First-principles data

formula & space group & case & method & result & observed \\
\hline
Mg$_{4}$ZnHgO$_{6}$ & #12 & - & PBEsol & electron effective mass m* 0.26 m_e & - \\
sodium chloride (NaCl) & - & +0.8% (110) biaxial strain & PET-OMAD-S (machine-learned potential) & average volume per atom 22.3 Å3/atom & unstrained NaCl (Fm-3m): volume 22.42 Å³/atom (295 K, diffraction) \\
Ag$_{2}$HgSiSeTe$_{3}$ & #8 & - & HSEsol+SOC & calculated band gap E$_{g}$ 0.60 eV & - \\
tetragonal SrCdO2 & P4/mmm & - & MACE-MPA-0 (machine-learned potential) & heat of formation -1.98 eV atom⁻¹ & - \\